Task: estimate the DFT-PBEsol result for antifluorite Li₂Se (-0.8% uniaxial deformation along [001]).
Answer: compression modulus 36 GPa

Task: estimate the DFT-PBE result for B2 IrAl in Pm3̄m.
Answer: avg. Fermi velocity vF 4.365 10⁵ m/s, arithmetic mean of the Voigt and Reuss shear moduli 90.96 GPa, E_VRH 241.3 GPa, second-order elastic constant C11 305.7 GPa, second-order elastic constant C12 195.2 GPa and second-order elastic constant C44 127.0 GPa

In the lab, unstrained AlN (wurtzite, P63mc) shows a band gap of 6.2 eV (300 K, direct).
Task: estimate the GW (G₀W₀@PBE) result for wurtzite AlN in P6₃mc (biaxially strained by +1% in the (0001) plane).
Answer: calculated Eg (direct) 5.663 eV

Q: What does DFT-PBEsol give for rhombohedral LiScS₂ in R3̄m (+1.5% uniaxial deformation along [11̄00])?
A: The volume per atom is 17 Å3/atom.

Task: estimate the DFT-r2SCAN result for tetragonal ordered MgSe₀.₅S₀.₅ in P4/mmm.
Answer: volume per atom 19 Å3/atom

Q: What does DFT-PBEsol give for löllingite-type RuAs₂ (biaxially strained by +2% in the (001) plane) (remark: without LO-TO splitting)?
A: The highest Γ-point phonon frequency is 287 cm-1.

In the lab, unstrained Li3Sb (β, Fm-3m) shows a band gap of 1.25 eV.
Task: estimate the DFT (LDA) result for cubic Li₃Sb (uniaxially strained by +1% along [111], zero transverse strain).
Answer: calculated E_gap 0.7 eV

In experiments on MgS (Fm-3m), the volume is 17.61 Å³/atom (diffraction).
Q: What does r2SCAN+D3(BJ) give for MgS in F-43m?
A: The volume per atom is 22 Å3/atom.

Q: What does DFT-PBEsol give for monoclinic Cu₃Al₂GaO₆ in C2/m?
A: The heat of formation is -1.9 eV/atom.

Task: estimate the PBE+D3 result for orthorhombic MgSe in Cmc2₁.
Answer: volume per atom 26 Å3/atom

Task: estimate the PBE+SOC result for tetragonal TiRu₃ in I4/mmm (in the unit cell of TiAl₃).
Answer: average DOS within approximately ±0.2 eV of the Fermi level 1.391 states/eV per atom and avg. Fermi velocity vF 2.869 10⁵ m/s

Experiment gives Zn (P63/mmc) a volume of 15.21 Å³/atom (diffraction).
Q: What does DFT-PBEsol give for hcp Zn in P63/mmc?
A: The volume per atom is 14 Å3/atom.